Calculated properties

[AK13] cubic KLi2Sb (#225): mean electronic relative permittivity = 6.328, long-wavelength refractive index (mean over directions) = 2.516, birefringence (extraordinary less ordinary index) = 0.000
[DFT-PBEsol] monoclinic AgCaSe4SrY (#10) (remark: doubtful): mean electronic relative permittivity = 7.308, long-wavelength refractive index (mean over directions) = 2.703
[DFT-r2SCAN] monoclinic Ba2BiO5Sb (#4): mean electronic relative permittivity = 4.691, long-wavelength refractive index (mean over directions) = 2.166
[r²SCAN+D3(BJ)-ATM] rhombohedral Ga2N5Sc3 (#160), same cell size and shape as Ga2Al3N5: mean electronic relative permittivity = 6.111, long-wavelength refractive index (mean over directions) = 2.472, birefringence (extraordinary less ordinary index) = -0.047
[r²SCAN+D3(BJ)-ATM] monoclinic AgAuBaF6 (#5) (remark: doubtful): mean electronic relative permittivity = 4.259, long-wavelength refractive index (mean over directions) = 2.064
[DFT-r2SCAN] orthorhombic barium disilicide, under uniaxial strain of -2% in the [010] direction (remark: doubtful): mean electronic relative permittivity = 10.34, long-wavelength refractive index (mean over directions) = 3.216
[DFT-r2SCAN] wurtzite boron arsenide: mean electronic relative permittivity = 9.144, long-wavelength refractive index (mean over directions) = 3.024 [expt.: BAs (F-43m): refractive index = 3.04 (at 908 nm, Fabry-Perot interference)]
[DFT-r2SCAN] monoclinic Br4Cs2InK (#10): mean electronic relative permittivity = 2.956, long-wavelength refractive index (mean over directions) = 1.719
[DFT-PBEsol] K4H4TeS3 (P1) (remark: doubtful): mean electronic relative permittivity = 4.089, long-wavelength refractive index (mean over directions) = 2.022
[DFT-r2SCAN] monoclinic BaBi2S5Sr (#8): mean electronic relative permittivity = 8.310, long-wavelength refractive index (mean over directions) = 2.883
[DFT-PBEsol] tetragonal BaN4Sn2Sr (#82), under uniaxial strain of +1% in the [110] direction (remark: doubtful): mean electronic relative permittivity = 6.823, long-wavelength refractive index (mean over directions) = 2.612
[DFT-PBEsol] cubic AsCsRb2 (#225) (remark: doubtful): mean electronic relative permittivity = 7.912, long-wavelength refractive index (mean over directions) = 2.813